In experiments on bulk HfO2 (phase not stated), the smallest direct gap is 5.9 eV.
Q: What does HSE06@PBE give for the (001) anatase HfO2 surface (10.5 Å film)?
A: The theoretical smallest direct gap is 5.670 eV.

Q: What does PET-OMAD-S (machine-learned potential) give for CsPbICl2 in P4/mmm?
A: The Debye temperature from elastic constants is 118.6 K.

Task: estimate the PBE result for a neutral vacant Si site (Va_{Si}) in FeSiAs in F-43m (24-atom cell, from the pure elements).
Answer: ΔE_f 0.88 eV

Task: estimate the PBE result for Pt substituting for Ni in FeNi4 in C2/m (1 in 24).
Answer: energy of substitution -0.22 eV

Task: estimate the PBE result for a neutral Ge vacancy (site 5 of 7) in Ge7Si3 in R3m (30-atom cell, Si-rich) (remark: doubtful).
Answer: ΔE_f 2.35 eV

Experiment gives Bi2Te2Se (R-3m) a formation enthalpy of -101.6 kJ/mol, or -0.2106 eV/atom (powder, 298 K, EMF of concentration cells).
Task: estimate the optB88-vdW result for Bi2Te2Se in P2/m.
Answer: formation energy -0.29 eV atom⁻¹

Task: estimate the AM05 result for Cd2HfSnO6 in R3.
Answer: electron band mass 0.27 m_0

Q: What does PBE give for W4SnMo3S16 in P-6m2?
A: The theoretical bandgap energy is 0.00 eV.

Q: What does rev-vdW-DF2 give for a sheet of ordered GeS0.5Se0.5 in P21/m (1 layer)?
A: The electron affinity is 3.48 eV.

Task: estimate the PET-OMat-S (machine-learned potential) result for the (010) CuAl3 surface in C2/m (7.0 Å film).
Answer: surface energy γ 0.99 J m-2

Task: estimate the PBEsol result for ordered Na0.5Li0.5O2 in P2/m (remark: without LO-TO splitting).
Answer: highest-frequency Γ mode without LO–TO splitting 1198 1/cm

Task: estimate the r2SCAN result for Ru on the Ga site (Ru_{Ga}) in GaP in P3m1 (1 in 18) (remark: doubtful).
Answer: net spin magnetisation per cell 0.250 μ_B and largest atomic spin magnetic moment 0.100 μ_B